DFT results

Task: estimate the HSE06 result for hexagonal TeO2 [P62, No. 171].
Answer: volume 18.1 A^3/atom
Experiment gives TeO2 (P41212) a volume of 14.70 Å³/atom (diffraction).